DFT results

monoclinic C2H6Zn (P21/c, no. 14) | HSE06+D3 | calculated energy gap 5.60 eV
monoclinic Ag2ZnSiO4 (Pc, no. 7), ε_biax = +1% in the (010) plane | r2SCAN | volume per atom 13.1 Å³/atom [measured: unstrained Ag2ZnSiO4 (Pc): volume = 12.98 Å³/atom (diffraction)]